DD-r2SCANH with spin-orbit coupling gives Rb2S3 [Cmc21] a calculated band gap of 3.43 eV. PBEsol, at 300 K with vibrations predicts that Ir2PrSi2 [P4/nmm] has a volume at 300 K with vibrations by PBEsol of 17.17 Å³ per atom. DFT (r2SCAN) gives Sn4BaLi4Te7 [P-3m1] (gap: HSE06, wavelength: 589, thickness: 30) a calculated Kane energy of the transition across the least direct gap of 0.44 eV. DFT (r2SCAN) gives Pd2Li4SiAs [P-4m2] a width of the clear window above the lowest plasmon of 0.00 eV, a width of the hyperbolic range of photon energy of 0.00 eV, a chroma C* of 60, a lightness L* of 84, a redness a* of 0.00 and a yellowness b* of 60. DFT (r2SCAN) gives PdLi2As [F-43m] a logarithmic mean energy of the phonons that couple in r2SCAN of 10.6 meV, a London penetration depth without defects in r2SCAN of 45 nm, a coherence length without defects in r2SCAN of 146 nm, a spread of the superconducting gap over the Fermi surface in r2SCAN of 28 % and a product of λ and the phonons' mean square energy in r2SCAN of 215 meV². DFT (r2SCAN) predicts that Na2Dy3O(BO3)3 [Cm] has a formation energy of -3.11 eV/atom. DFT (r2SCAN) predicts that Au2LaSi2 [I4/mmm] has a net magnetic moment of 0.00 μB/atom. DFT (r2SCAN) predicts that Li2CuO2 (lithium cuprate) [C2/m] has a net magnetic moment of 0.00 μB/atom. Experimentally, Li2CuO2 (Immm) has a saturation moment per atom of 0.198 μB (single crystal, in a saturating field, 1.45 K, pulsed-field magnetization to 60 T). DFT (r2SCAN) gives YLi8 [I4/mmm] (remark: the magnetic order is undecided) a largest atomic moment of 0.20 μB, a magnetisation of 0.00 T, a size of the spin polarisation at Fermi level of 0.0 % and a lead of parallel spins over the best other order of -3 meV per magnetic atom. r2SCAN, of the electrons alone, at long wavelengths predicts that CsCdF3 [P63/mmc] has a refractive index of 1.500 and a birefringence of 0.045. DFT (r2SCAN) gives O3-NaTiS2 [R-3m] a least plasma energy over polarisations of 0.05 eV, a share of sunlight that a flat surface absorbs of 72 %, a plasmonic quality −ε1/ε2 at 633 nm of 0.00, a reflectance at 633 nm of 17 %, a transmittance of daylight through a film 10 nm thick of 82 % and a contrast of the reflectance between polarisations at 633 nm of 5 points. DD-r2SCANH with spin-orbit coupling predicts that spinel MgY2Se4 has an excess of the least direct gap over the band gap by DD-r2SCANH of 0.00 eV.